## Ga2 In1 N6 Sc3 (space group #156)
DFT (PBEsol) results
volume: 13.4 Å³ per atom

## Al1 As2 B10 Ga1 N10 (space group #1)
r2SCAN+D3(BJ)-ATM results
volume: 12.5 Å³ per atom

## Cd1 Mg1 Se2 (space group #156)
PET-OMAD-S (machine-learned potential) results
volume: 27.2 Å³ per atom

## N6 Nb2 Ta3 V1 (space group #143)
MACE-MPA-0 (machine-learned potential) results
volume: 11.1 Å³ per atom

## Re1 Ru1 Ta2 (space group #225)
DFT (PBE) results
volume: 16.2 Å³ per atom

## Mg1 Te2 Zn1 (space group #160)
DFT (r2SCAN) results
volume: 31.1 Å³ per atom

## C6 Hf1 Nb3 Ti2 (space group #12)
MACE-MPA-0 (machine-learned potential) results
volume: 11.2 Å³ per atom

## rock salt SrS (space group #225)
DFT-LDA results
volume: 26.0 Å³ per atom
expt.: volume 27.26 Å³/atom (diffraction)

## Fe3Co2 (space group I4/mmm)
DFT (PBEsol) results
volume: 11.0 Å³ per atom

## Cd1 Te2 Zn1 (space group #115)
PET-MAD-S 1.6 (machine-learned potential) results
volume: 31.7 Å³ per atom

## As3 In4 N1 (space group #160)
DFT-LDA results
volume: 24.0 Å³ per atom

## Sn4SeS7 (space group P3m1)
r2SCAN+D3(BJ) results
volume: 23.5 Å³ per atom

## In1 O6 Sc3 (space group #146)
MACE-MPA-0 (machine-learned potential) results
volume: 12.3 Å³ per atom

## Cd2 Hg1 Mg2 Se3 Te2 (space group #1)
PET-OMat-S+D3(BJ) (machine-learned potential) results
volume: 30.1 Å³ per atom

## Al1 In1 N5 Sc3 (space group #8)
DFT (PBEsol) results
volume: 10.9 Å³ per atom

## Cd1 Pt1 Y1 (space group #107)
PET-OMat-S (machine-learned potential) results
volume: 21.5 Å³ per atom

## Al1 O3 Y1 (space group #167)
DFT (PBEsol) results
volume: 10.1 Å³ per atom
expt.: Al1 O3 Y1 (P63/mmc): volume 12.34 Å³/atom (diffraction)

## Ba1 O6 Sr1 Ti2 (space group #123)
MACE-MPA-0 (machine-learned potential) results
volume: 12.7 Å³ per atom

## Cd1 Te4 Zn3 (space group #6)
r2SCAN+D3(BJ) results
volume: 29.6 Å³ per atom

## As1 Bi2 I4 S4 Sb1 (space group #6)
PBE+D3(BJ) results
volume: 28.9 Å³ per atom

## CsCl-type TaMo
optB86b-vdW results
volume: 16.6 Å³ per atom

## Ti2As2O (space group Cmcm)
MACE-MPA-0 (machine-learned potential) results
volume: 24.0 Å³ per atom

## Mo1 N2 W1 (space group #156)
SevenNet-l3i5 (machine-learned potential) results
volume: 11.9 Å³ per atom

## Bi1 La1 Sr1 (space group #139)
DFT (PBE) results
volume: 37.0 Å³ per atom